Calculations on Y4N2S3 (Pnnm) with r2SCAN meta-GGA yield an energy of formation of -2.20 eV/atom. Calculations on Al2Zn4Hf3 (C2/m) with r2SCAN meta-GGA yield a states at Fermi level with spin-orbit coupling of 0.38 per eV per atom and a cohesive energy with spin-orbit coupling of 3.83 eV/atom. With r2SCAN meta-GGA, we obtain for B27 titanium monosilicide a colour CIELAB (L*) of 76, a colour CIELAB (a*) of 1, a colour CIELAB (b*) of 4 and a colour CIELAB (C*) of 4. Calculations on ZnCr4V5 (P4/mmm) with r2SCAN meta-GGA yield a log moment slope with log volume of 4.80 and a hydrostatic bulk modulus of 126 GPa. Calculations on PdCoBa2N (P4/mmm) with r2SCAN meta-GGA yield an energy of formation of -0.51 eV/atom. Calculations on TiNb2Ge2 (P4/mbm) with r2SCAN meta-GGA yield a mean Bader charge (Ti) of 1.16 e, a mean Bader charge (Nb) of 0.71 e and a mean Bader charge (Ge) of -1.29 e. Calculations on Pd2LaP2 (P4/nmm) with r2SCAN meta-GGA yield a mean interband ε2 from 800 to 2500 nm of 32. With r2SCAN meta-GGA, we obtain for Ni2BaGe2 (C2/m) a permittivity at 633 nm (ε1) of -3.2 and a permittivity at 633 nm (ε2) of 14. Measurements on Bi12SnO20 (I23) find a band gap of 2.86 eV (powder, 295 K, diffuse reflectance). Calculations on Bi12SnO20 (I23) with r2SCAN + SOC yield a r2SCAN gap with the coupling of 2.57 eV. Calculations on Zn4Cu3Pt2 (C2/m) with r2SCAN meta-GGA yield an interband ε2 (0.5 eV) of 67, an interband ε2 (0.75 eV) of 52, an interband ε2 (1 eV) of 38, an interband ε2 (1.25 eV) of 25, an interband ε2 (1.5 eV) of 19 and an interband ε2 (2 eV) of 8.3. Calculations on Zn3CuMg2 (P63/mmc) with r2SCAN meta-GGA yield an electrons per atom (filled shells, Cu 3d) of 9.8, a band centre from the Fermi level (filled shells, Cu 3d) of -3.44 eV, an electrons per atom (filled shells, Zn 3d) of 10 and a band centre from the Fermi level (filled shells, Zn 3d) of -7.88 eV. Calculations on TiPtGa (P63/mmc) with r2SCAN meta-GGA yield a log moment slope with log volume of 4.86 and a hydrostatic bulk modulus of 159 GPa. Calculations on Zn9Ni3Zr2 (C2/c) with r2SCAN meta-GGA yield a mean Bader basin volume (Zr) of 14.9 Å³, a mean Bader basin volume (Ni) of 13.9 Å³ and a mean Bader basin volume (Zn) of 14.2 Å³. Calculations on PdCdCs2F6 (I4/mmm) with r2SCAN meta-GGA yield a mean electron mass of 3.00 m_e. With r2SCAN+rVV10, we obtain for Y4PTe2Se (P2/m) an absorption of a small sphere in water (400 to 700 nm) of 20 μm²/μm³ and an absorption of a small sphere in water (700 to 1350 nm) of 13 μm²/μm³. Calculations on Al2GaRhSc3Si2 (Amm2) with r2SCAN meta-GGA yield an electrons per atom (filled shells, Ga 4p) of 2.4, a band centre from the Fermi level (filled shells, Ga 4p) of -3.93 eV, an electrons per atom (filled shells, Al 3p) of 2.3, a band centre from the Fermi level (filled shells, Al 3p) of -3.97 eV, an electrons per atom (filled shells, Si 3p) of 3.2 and a band centre from the Fermi level (filled shells, Si 3p) of -3.44 eV.